TiTaSi (space group P-62m, no. 189) | DFT (r2SCAN) | near-Fermi-level density of states (DOS, window half-width ≈ 0.2 eV) 0.766 states/eV per atom
CsVCl3 (space group P63/mmc), +0.5% biaxial strain in the (0001) plane | DFT (PBEsol) (remark: doubtful: the run may have ended in a false, metastable or unconverged electronic or spin state) | volume 25.7 A^3/atom; vs experimental value: unstrained CsVCl3 (P63/mmc): volume = 27.28 Å³/atom (diffraction)